Calculated properties

We ran LDA on AuAl (R-3m, No. 166) and found that its calculated band gap is 0.00 eV. When AuAl (phase not stated) is measured, the band gap is 0 eV (metallic, no gap).
When Ca5OS4 (I4/mmm) (on the lattice of Pb5OS4) is calculated with LDA, the calculated band gap is 2.08 eV.
We ran PW91 on rhombohedral GaLaO3 (R-3c) (+1.2% biaxial strain in the (0001) plane) and found that its calculated band gap is 3.05 eV. Measurements on unstrained GaLaO3 (Pnma) find a band gap of 4.4 eV.
When rutile MgF2 (P42/mnm) (+2% biaxial strain in the (001) plane) is calculated with PBE, the calculated band gap is 6.71 eV. In the lab, unstrained MgF2 (P42/mnm) shows a band gap of 12.4 eV (reflectance).
We ran HSE06@PBE on zinc-blende GaN (F-43m, No. 216) (under 3 GPa) and found that its calculated band gap is 2.88 eV. In experiments on GaN (zincblende, F-43m) at ambient pressure, the band gap is 3.23 eV (298 K).
We ran SCAN on PbSnSbF (Amm2, No. 38) and found that its calculated band gap is 0.00 eV.
We ran PBEsol on Si3C2 (Cm, No. 8) (+1.6% strain applied along the [010] axis) and found that its calculated band gap is 0.00 eV.
When ZrNbC2 (R-3m, No. 166) (+1.5% strain applied along the [0001] axis) is calculated with PBE, the calculated band gap is 0.00 eV.
When rutile MnF2 (P42/mnm) is calculated with PBE, the calculated band gap is 2.26 eV. When it is measured, the band gap is 9.0 eV (rutile).
We ran PBEsol on Ca3Al2N4 (C2/c, No. 15) (+2% strain applied along the [001] axis) and found that its calculated band gap is 2.57 eV.
We ran r2SCAN on HgSn2ZnSe4 (P4/nmm, No. 129) and found that its calculated band gap is 0.00 eV.
We ran GLLB-SC on AlGaB4N6 (Pm, No. 6) ((001) biaxial strain, ε = -2%) and found that its calculated band gap is 4.49 eV.
When CoIr2Si6 (P-3m1, No. 164) is calculated with r2SCAN, the calculated band gap is 0.00 eV.
We ran PBEsol on TiNbSi4 (F222, No. 22) (uniaxial [100] strain of +1.6%, laterally clamped) and found that its calculated band gap is 0.00 eV.
We ran HSE06@PBE on t-HfO2 ((001) biaxial strain, ε = -1%) and found that its calculated band gap is 6.45 eV. Experiment gives unstrained HfO2 (phase not stated) a band gap of 5.8 eV (approximate value).
When ordered Ge0.875Si0.125 (Pmm2, No. 25) ((100) biaxial strain, ε = +1.5%) is calculated with HSE06, the calculated band gap is 0.54 eV.